The (110) surface of NaTl (Pm-3m) (8.1 Å film) was studied in DFT (PBE), where its surface formation energy equals 0.34 J/m2. Within DFT (PBEsol), selenium incorporated on the arsenic sublattice in lithium beryllium arsenide (LiBeAs) (P4/nmm) (sublattice concentration 1/8) (remark: doubtful) is found to have a net spin magnetic moment per cell of 0.001 Bohr magnetons and a maximum local spin moment of 0.000 Bohr magnetons. Within PBE+D3(BJ), P substituting for Te in ZrSiTe (P4/nmm) (1 in 16) is found to have a substitution energy E_sub of 0.21 eV. L21 AlMnNi₂ was studied in DFT (PBE), where its D(E) averaged from about 0.4 eV below to about 0.4 eV above EF equals 0.677 states/eV per atom, its spin polarization ratio near the Fermi energy equals -32.90 % and its maximum local spin moment equals 3.277 Bohr magnetons. Within DFT (PBEsol), zinc blende InN(110) surface (film thickness 10.6 Å) is found to have an average nearest-neighbor distance ⟨dNN⟩ of 2.117 Å, a height difference between the highest and lowest nuclei in the film of 8.919 Å and a shortest interatomic distance of 2.058 Å. Within DFT (PBEsol), GeN₂OSi(100) surface (P2₁) (film thickness 9.6 Å) is found to have a surface formation energy of 1.72 J/m2. The (001) facet of copper tantalum sulfide (CuTaS₃) (Pnma) (film thickness 5.8 Å) was studied in DFT (PBEsol), where its average nearest-neighbor distance ⟨dNN⟩ equals 2.254 Å, its height difference between the highest and lowest nuclei in the film equals 3.788 Å and its shortest interatomic distance equals 2.241 Å. Within PBE0, beta-Al₂O₅Ti (Cmcm) is found to have a theoretical band-gap energy of 5.52 eV. A neutral nitrogen vacancy (next to 2 Ti and 4 Zr) in zirconium titanium nitride (Zr₃TiN₄) (Pm3̄m) (32-atom cell, chemical potentials of the pure elements) was studied in PET-OMat-S (machine-learned potential), where its E_form equals 3.05 eV. Within DFT (PBEsol), hexagonal Laves phase Al₂Zr is found to have a D(E) averaged from about 0.4 eV below to about 0.4 eV above EF of 0.379 states/eV per atom. Within HSE06 hybrid DFT, the (100) facet of calcium tantalum oxide (CaTa₂O₆) (P4₂/mnm) (film thickness 9.8 Å) is found to have a VBM depth below vacuum of 8.65 eV. Within DFT (PBE), a neutral zirconium self-interstitial in zirconium oxide (ZrO₂) (Pbcn) (periodic cell with 24 atoms) is found to have a largest displacement of a host atom of 0.249 Å. Within DFT (PBEsol), a two-dimensional (2D) nanosheet of 3R-NbS₂ (1-layer) is found to have a work function Φ of 6.11 eV. zinc blende CdSe (F4̄3m) was studied in bond-order (force field), where its Voigt-Reuss-Hill Poisson ratio ν_VRH equals 0.342, its isotropic aggregate VP equals 3.662 km s⁻¹, its vt (polycrystal) equals 1.793 km s⁻¹ and its elastic-constant Debye temperature TD equals 198.4 K. In experiments on CdSe (P63mc), the Poisson's ratio is 0.37, the longitudinal speed of sound is 3.57 km/s (single crystal, low temperature, resonant Brillouin scattering), the transverse speed of sound is 1.622 km/s (polycrystal, 295 K, ultrasonic pulse-echo) and the Debye temperature is 181 K. A sheet of Hf4Se3S5 (Cm) (3 layers) was studied in PBE+D3(BJ), where its VBM depth below vacuum equals 5.87 eV. A two-dimensional (2D) nanosheet of tungsten molybdenum telluride (WMoTe₄) (Pmn2₁) (1-layer) was studied in r2SCAN+rVV10, where its density of states at the Fermi energy equals 0.152 states/eV per atom.